Calculated properties

Within MACE-MPA-0 (machine-learned potential), CdSr2O3 [Immm, orthorhombic] is found to have a bulk modulus B_0 of 79 GPa. When Y2O3 (C-type cubic bixbyite, Ia-3) is measured, the bulk modulus is 147 GPa (powder, high-pressure XRD). Gd2S3-type Y2O3 [Pnma] was studied in DFT (PBEsol), where its bulk modulus B_0 equals 158 GPa. Cu4Ni4Pd [I4/mmm, tetragonal] was studied in MACE-MPA-0 (machine-learned potential), where its bulk modulus B_0 equals 159 GPa. Within DFT (PBEsol), LaO3 [Cmcm] is found to have a bulk modulus B_0 of 108 GPa. Within HSE06 hybrid DFT, ordered Hf0.125Zr0.875N [P-6m2, hexagonal] is found to have a bulk modulus B_0 of 270 GPa. Within MACE-MPA-0 (machine-learned potential), Ga12Mn [Im-3, cubic] is found to have a bulk modulus B_0 of 51 GPa. Within rigid-ion Morse (force field), Zn2TiSnO6 [R3] is found to have a bulk modulus B_0 of 193 GPa. InCd2CuS4 [I-42m, tetragonal] was studied in DFT (PBEsol), where its bulk modulus B_0 equals 69 GPa. Within r2SCAN meta-GGA, CsRbPdH4 [P-4n2] is found to have a bulk modulus B_0 of 13 GPa. Mg2SrBa2As4 [C2/m, monoclinic] was studied in PET-OMat-S (machine-learned potential), where its bulk modulus B_0 equals 39 GPa. Experiment gives SrTe (Fm-3m) a bulk modulus of 39.5 GPa (powder). strontium monotelluride (SrTe) [P6_3/mmc, hexagonal] was studied in DFT (PBEsol), where its bulk modulus B_0 equals 35 GPa. GaRuMnTa [F-43m, cubic] was studied in PET-OMat-S (machine-learned potential), where its bulk modulus B_0 equals 217 GPa. Sn2Ge3Se4Te [Cm, monoclinic] was studied in PET-MAD-S 1.6 (machine-learned potential), where its bulk modulus B_0 equals 29 GPa. AlYCO [R-3m, rhombohedral] was studied in MACE-MPA-0 (machine-learned potential), where its bulk modulus B_0 equals 156 GPa. ZnHgMg2Se4 [I-42m, tetragonal] was studied in r2SCAN meta-GGA, where its bulk modulus B_0 equals 53 GPa. In experiments on ZrO2 (P21/c), the bulk modulus is 159 GPa (powder, 298 K, synchrotron X-ray diffraction under hydrostatic pressure). t-zirconium oxide was studied in DFT (PBEsol), where its bulk modulus B_0 equals 191 GPa.